Simulation summary

BaLaBi2Sb2 (Cm)
functional: PET-OMAD-S (machine-learned potential)
volume: 33.8 Å³/atom

scandium lead niobium oxide ScPb2NbO6 (Amm2), biaxial ε_∥ = -1.5%, (001) plane
functional: r2SCAN meta-GGA
volume: 13.7 Å³/atom

In3PAsSb (Cm)
functional: PET-OMat-S (machine-learned potential)
volume: 30.8 Å³/atom

Ta6CN2 (P-31m), P-31m order with 33% unlike pairs
functional: DFT (PBE)
volume: 13.6 Å³/atom

SiO2 (I41/amd), -1.6% uniaxial strain along [100]
functional: non-SCC DFTB (tight binding)
volume: 8.1 Å³/atom
expt.: unstrained SiO2 (P3221): volume 12.56 Å³/atom (298 K, diffraction)

PdBi2S6 (C2/m)
functional: DFT-LDA
volume: 22.7 Å³/atom

MgMnS2 (C2/m)
functional: DFT (PBE)
volume: 17.6 Å³/atom

BaSrZr2O6 (Pmm2), -3% uniaxial strain along [001]
functional: rigid-ion Morse (force field)
volume: 14.3 Å³/atom

CuInC2O6 (R-3)
functional: DFT (PBE)
volume: 10.9 Å³/atom

In2PSb (P3m1), biaxial ε_∥ = +0.5%, (0001) plane
functional: MACE-MPA-0 (machine-learned potential)
volume: 31.4 Å³/atom

BaSrRuTiO6 (P42/mmc)
functional: DFT (PBE)
volume: 12.6 Å³/atom

BaVF7 (P21/m)
functional: PBE+U
volume: 14.4 Å³/atom

tantalum niobium tungsten oxide Ta2NbWO8 (P2/m)
functional: DFT (PBE)
volume: 11.8 Å³/atom

manganese gold oxide Mn3Au3O8 (R32)
functional: DFT (PBEsol)
volume: 12.3 Å³/atom

γ-TeO2 (P212121), -0.75% biaxial strain in the (001) plane
functional: MACE-MPA-0 (machine-learned potential)
volume: 16.8 Å³/atom
expt.: unstrained TeO2 (P212121): volume 15.23 Å³/atom (diffraction)

TiSiO4 (C2), +4.5% [001] uniaxial strain
functional: rigid-ion Morse (force field)
volume: 19.0 Å³/atom

HfSSe (P2/m), biaxial ε_∥ = +0.75%, (100) plane
functional: PBE+D3(BJ)
volume: 23.2 Å³/atom

CuAu-type CuInSe2
functional: WC
volume: 24.2 Å³/atom
expt.: CuInSe2 (I-42d): volume 24.24 Å³/atom (diffraction)

Cs4SnPI3 (P-6m2), +1% [0001] uniaxial strain
functional: DFT (PBE)
volume: 58.8 Å³/atom

W2MoSi6 (C222), -0.5% biaxial strain in the (001) plane
functional: DFT (PBE)
volume: 13.5 Å³/atom

1T-TiSSe (P3m1)
functional: rVV10
volume: 21.1 Å³/atom

silver lithium copper sulfide AgLiCuS2 (I-4m2)
functional: DFT-LDA
volume: 15.1 Å³/atom

strontium ruthenium zinc oxide Sr6Ru2ZnO12 (C2/m), pressurized to 9 GPa
functional: DFT (PBE)
volume: 13.2 Å³/atom

Zr2HfSiO8 (Cmmm)
functional: DFT (PBE)
volume: 11.7 Å³/atom